Task: estimate the r²SCAN0 result for spinel iron thiochromite.
Answer: a 10.057 Å
When it is measured, a = 9.97 Å (spinel).

Q: What does GGA-PBE give for cubic caesium silver antimony chloride?
A: The a is 10.848 Å.
When it is measured, a = 10.701 Å (powder X-ray diffraction).

Task: estimate the revPBE+D3 result for antimony telluride iodide (C2/m).
Answer: a 13.432 Å, cell length b 4.176 Å, lattice parameter c 9.021 Å and angle β between lattice vectors a and c 128.15 deg
In experiments on it, a = 13.698, b = 4.229, c = 9.191 Å (monoclinic, single crystal, single-crystal XRD, on the paper's own axes).

Task: estimate the r²SCAN+rVV10 result for gallium(III) chloride (C2/m).
Answer: a 11.947 Å, cell length b 6.742 Å, lattice parameter c 6.959 Å and angle β between lattice vectors a and c 125.78 deg

Task: estimate the optB88-vdW result for hydrated lime (P3̄m1).
Answer: a 3.583 Å and lattice parameter c 4.823 Å
When it is measured, a = 3.584, c = 4.896 Å (CdI2 type).

Task: estimate the LAK result for D022 Pd₃Ta (I4/mmm).
Answer: a 3.964 Å and lattice parameter c 8.141 Å
Experiment gives Pd3Ta (I4/mmm) a = 3.88, c = 7.978 Å (D022).

Task: estimate the r²SCAN0 result for half-Heusler TiPtSn (F-43m).
Answer: a 6.145 Å
Experiment gives it a = 6.16 Å (diffraction).

Q: What does HSE06 hybrid DFT give for rock salt holmium mononitride?
A: The a is 4.849 Å.
In the lab, it shows a = 4.877 Å (NaCl type).